DFT results

Task: estimate the hybrid DFT (HSE06) result for rhombohedral Na2InBiI6 [R3] (+1% biaxial strain in the (0001) plane).
Answer: theoretical min. direct gap 2.315 eV, harmonic mean of the directional hole effective masses 0.469 m₀, strain energy 0.368 meV atom⁻¹ and average in-plane stress (tensile positive) 0.157 GPa

Q: What does hybrid DFT (HSE06) give for monoclinic SrCF [C2/m] (-4.5% biaxial strain in the (001) plane, other dimensions held)?
A: The theoretical min. direct gap is 5.103 eV, the strain energy is 34.37 meV atom⁻¹ and the average in-plane stress (tensile positive) is -7.379 GPa.

Q: What does GFN1-xTB (tight binding) give for willemite-II trisilicon tetranitride (+0.5% biaxial strain in the (001) plane)?
A: The theoretical min. direct gap is 4.813 eV.
In the lab, unstrained Si3N4 (cubic spinel, Fd-3m) shows a band gap of 4.8 eV (powder, soft X-ray absorption and emission spectroscopy).

Task: estimate the PBEsol+D3(BJ) result for rhombohedral LaAlAs2O6 [R-3].
Answer: theoretical min. direct gap 3.076 eV

Q: What does hybrid DFT (HSE06) give for triclinic ordered Cd0.8Mg0.2Se0.1S0.1Te0.8 [P1] (at 6 GPa)?
A: The theoretical min. direct gap is 2.046 eV.

Q: What does DFT (r2SCAN) give for rhombohedral Y3GaAl3P7 [R3m] (on the lattice of In3GaAl3P7)?
A: The theoretical min. direct gap is 1.488 eV.

Task: estimate the HSE06+D3(BJ) result for orthorhombic zirconium triselenide (ZrSe3) [Cmcm] (at 3 GPa).
Answer: theoretical min. direct gap 1.018 eV

Q: What does HSE12 give for monoclinic LaAg5Se4 [C2/m]?
A: The theoretical min. direct gap is 0.882 eV.

Q: What does DD-r²SCANH give for Cd3ZnS4 [P-43m]?
A: The theoretical min. direct gap is 2.746 eV.

Task: estimate the hybrid DFT (HSE06) result for K3AlF6 [I4/m] (on the lattice of Rb3AlF6).
Answer: theoretical min. direct gap 8.029 eV

Q: What does N12-SX give for monoclinic Cu2SiSe3 [Cc] (-2.4% biaxial strain in the (010) plane)?
A: The theoretical min. direct gap is 1.642 eV.

Task: estimate the B3PW91 result for 3R-copper indium oxide (+1.12% shear strain between [0001] and [11-20]).
Answer: theoretical min. direct gap 2.906 eV